Simulation summary

Q: What does DFT (PBEsol) give for rock-salt lead selenide in Fm$\bar{3}$m, #225 (under +5.4% shear between [001] and [110]) (remark: without LO-TO splitting)?
A: The highest phonon wavenumber at q = 0 (without LO–TO splitting) is 61 1/cm.
Experiment gives unstrained PbSe (NaCl type, Fm-3m) a zone-centre TO phonon of 44 cm⁻¹ (77 K).

Task: estimate the r2SCAN meta-GGA result for α′-Ag$_3$In (under +3.38% shear between [001] and [110]) (remark: without LO-TO splitting).
Answer: highest phonon wavenumber at q = 0 (without LO–TO splitting) 151 1/cm

Task: estimate the DFT-LDA result for ordered Na$_{0.5}$Li$_{1.5}$Se in P$\bar{4}$m2, #115 (remark: without LO-TO splitting).
Answer: highest phonon wavenumber at q = 0 (without LO–TO splitting) 414 1/cm

Task: estimate the HSE06 hybrid DFT result for Li3TaSe2Te2 in Cmm2 (remark: without LO-TO splitting).
Answer: highest phonon wavenumber at q = 0 (without LO–TO splitting) 374 1/cm

Q: What does r²SCAN+D3(BJ) give for SrO in P63/mmc (started as wurtzite) (remark: without LO-TO splitting)?
A: The highest phonon wavenumber at q = 0 (without LO–TO splitting) is 325 1/cm.
Experiment gives SrO (Fm-3m) a highest zone-centre phonon of 227 cm⁻¹ (infrared dielectric response).

Task: estimate the DFT (PBEsol) result for orthorhombic tungsten phosphide ((001)-plane biaxial strain: +1.5%) (remark: without LO-TO splitting).
Answer: highest phonon wavenumber at q = 0 (without LO–TO splitting) 420 1/cm

Q: What does rVV10 give for HfPt2Se4Te2 in P-3m1 (on the lattice of TiPt2Se4Te2) (remark: without LO-TO splitting)?
A: The highest phonon wavenumber at q = 0 (without LO–TO splitting) is 204 1/cm.

Task: estimate the HSE06 hybrid DFT result for Pt$_9$Al$_2$Sn in P$\bar{3}$m1, #164 (remark: without LO-TO splitting).
Answer: highest phonon wavenumber at q = 0 (without LO–TO splitting) 232 1/cm

Q: What does SevenNet-l3i5 (machine-learned potential) give for La2Ru3Pt in R-3m (remark: without LO-TO splitting)?
A: The highest phonon wavenumber at q = 0 (without LO–TO splitting) is 192 1/cm.

Q: What does r2SCAN meta-GGA give for β-Cu2HgI4 in I-42m (-1.5% uniaxial strain along [001]) (remark: without LO-TO splitting)?
A: The highest phonon wavenumber at q = 0 (without LO–TO splitting) is 134 1/cm.

Task: estimate the DFT (PBEsol) result for AgPt$_2$Zn in I$\bar{4}$m2, #119 (remark: without LO-TO splitting).
Answer: highest phonon wavenumber at q = 0 (without LO–TO splitting) 193 1/cm

Q: What does PET-MAD-S 1.6 (machine-learned potential) give for BaHgSbH in P4/nmm, #129 (remark: without LO-TO splitting)?
A: The highest phonon wavenumber at q = 0 (without LO–TO splitting) is 667 1/cm.

Task: estimate the PET-OMat-S (machine-learned potential) result for OsGaTl in I4mm, #107 (remark: without LO-TO splitting).
Answer: highest phonon wavenumber at q = 0 (without LO–TO splitting) 206 1/cm

Task: estimate the DFT (PBEsol) result for Sr$_3$GeO in Imma, #74 (using the Ba$_3$GeO cell parameters) (remark: without LO-TO splitting).
Answer: highest phonon wavenumber at q = 0 (without LO–TO splitting) 245 1/cm

Q: What does r2SCAN meta-GGA give for normal spinel magnesium orthostannate (remark: without LO-TO splitting)?
A: The highest phonon wavenumber at q = 0 (without LO–TO splitting) is 728 1/cm.

Task: estimate the rVV10 result for KBaSb in P4/nmm, #129 (remark: without LO-TO splitting).
Answer: highest phonon wavenumber at q = 0 (without LO–TO splitting) 122 1/cm

Q: What does HSE06 hybrid DFT give for HgN$_6$ in C2, #5 (using the ZnN$_6$ cell parameters) (remark: without LO-TO splitting)?
A: The highest phonon wavenumber at q = 0 (without LO–TO splitting) is 2269 1/cm.

Q: What does HSE06 hybrid DFT give for InAl$_2$AsSb$_2$ in P3m1, #156 (using the InGa$_2$AsSb$_2$ cell parameters) (remark: without LO-TO splitting)?
A: The highest phonon wavenumber at q = 0 (without LO–TO splitting) is 335 1/cm.

Q: What does MACE-MPA-0 (machine-learned potential) give for Y$_2$RhSi in Amm2, #38 (remark: without LO-TO splitting)?
A: The highest phonon wavenumber at q = 0 (without LO–TO splitting) is 265 1/cm.

Q: What does PET-MAD-S 1.6 (machine-learned potential) give for Ca$_2$SrBr$_6$ in P$\bar{6}$2m, #189 (remark: without LO-TO splitting)?
A: The highest phonon wavenumber at q = 0 (without LO–TO splitting) is 176 1/cm.

Task: estimate the SevenNet-0 (machine-learned potential) result for Co$_2$Zn$_2$Ge in P$\bar{3}$m1, #164 (remark: without LO-TO splitting).
Answer: highest phonon wavenumber at q = 0 (without LO–TO splitting) 246 1/cm

Q: What does MACE-MPA-0 (machine-learned potential) give for K$_2$BaO$_2$ in P$\bar{3}$m1, #164 (remark: without LO-TO splitting)?
A: The highest phonon wavenumber at q = 0 (without LO–TO splitting) is 315 1/cm.

Task: estimate the rigid-ion Morse (force field) result for titanium orthosilicate (TiSiO$_4$) in P6$_3$mc, #186 (remark: without LO-TO splitting).
Answer: highest phonon wavenumber at q = 0 (without LO–TO splitting) 1057 1/cm

Q: What does DFT (PBEsol) give for NiTi in P2$_1$/m, #11 (remark: doubtful: it relaxed to a cell whose proportions differ from the given one's by over 8%; without LO-TO splitting)?
A: The highest phonon wavenumber at q = 0 (without LO–TO splitting) is 254 1/cm.